Calculated properties

formula; space group; case; lab value; theory; remark; top zone-centre optical mode [cm^-1]
Ba2Zr2Ge3O12; R-3, rhombohedral; -; -; rigid-ion Morse (force field); without LO-TO splitting; 875
cubic Na3Bi; -; -; -; PET-OMat-S (machine-learned potential); without LO-TO splitting; 147
L12 TiPd3; -; -; -; RPBE; without LO-TO splitting; 199
cubic WO3; -; -; -; PET-OMat-S (machine-learned potential); without LO-TO splitting; 621
Ag4ClI3; P3m1, trigonal; -; -; PBE+D3(BJ); without LO-TO splitting; 196
ZnTe; P6422; +2.25% biaxial strain in the (0001) plane; unstrained ZnTe (zinc blende, F-43m): highest zone-centre phonon = 177 cm⁻¹ (single crystal, 300 K, off-resonance Raman); DFT (r2SCAN); without LO-TO splitting; 183
In3NPAs; P3m1, trigonal; -; -; PET-OMAD-S (machine-learned potential); without LO-TO splitting; 483
NaZnHBr2; Pmmm, orthorhombic; -; -; SevenNet-0 (machine-learned potential); without LO-TO splitting; 1665
Mo2ZrN3; P-3m1; -; -; MACE-MPA-0 (machine-learned potential); without LO-TO splitting; 518
BiSbS3; R3m, rhombohedral; -; -; PBE+D3; without LO-TO splitting; 274
Ag5FBr4; I4/mmm; -; -; GFN1-xTB (tight binding); without LO-TO splitting; 251
high quartz (SiO2); -; biaxially strained by +3% in the (10-10) plane, cell otherwise fixed; unstrained SiO2 (rutile (stishovite), P42/mnm): highest zone-centre phonon = 967 cm⁻¹ (Raman scattering); non-SCC DFTB (tight binding); without LO-TO splitting; 1147
anatase (TiO2); -; biaxially strained by -3% in the (100) plane; unstrained TiO2 (anatase, I41/amd): highest zone-centre phonon = 639 cm⁻¹ (powder, Raman); DFT-PBEsol; without LO-TO splitting; 688
InB2AlP4; Amm2, orthorhombic; -1% [001] uniaxial strain; -; PET-MAD-S 1.6+D3(BJ) (machine-learned potential); without LO-TO splitting; 683
InAl2P2Sb; P3m1, trigonal; -; -; DFT-PBE; without LO-TO splitting; 411
hexagonal close-packed Pb; -; -; -; PET-OMAD-S (machine-learned potential); without LO-TO splitting; 61
NaCl-type BaS; -; +2% [110] uniaxial strain; unstrained BaS (Fm-3m): highest zone-centre phonon = 150 cm⁻¹ (infrared reflection TO mode); DFT (r2SCAN); without LO-TO splitting; 152
BaAl2HfO6; P21/m; -; -; MACE-MPA-0 (machine-learned potential); without LO-TO splitting; 883
PbGe2Se3; P-3m1, trigonal; -; -; DFT (r2SCAN); without LO-TO splitting; 184
rock-salt InSb; -; -; InSb (F-43m): highest zone-centre phonon = 179.5 cm⁻¹ (300 K, THz-TDS and far-FTIR reflectivity); PET-OMAD-S (machine-learned potential); without LO-TO splitting; 105
VIr2NiSi4; P4/mmm, tetragonal; -; -; PET-OMat-S (machine-learned potential); without LO-TO splitting; 387
TiPt2Pd; P4mm; on the lattice of TiCo2Pd; -; DFT-PBE; without LO-TO splitting; 320
LuScAl2O6; P2_1/c, monoclinic; -; -; DFT-PBE; without LO-TO splitting; 803
SnS2; Fd-3m, cubic; +1% [110] uniaxial strain; unstrained SnS2 (P-3m1): highest zone-centre phonon = 339 cm⁻¹ (single crystal, room-temperature far-infrared reflectivity); DFT-PBEsol; without LO-TO splitting; 315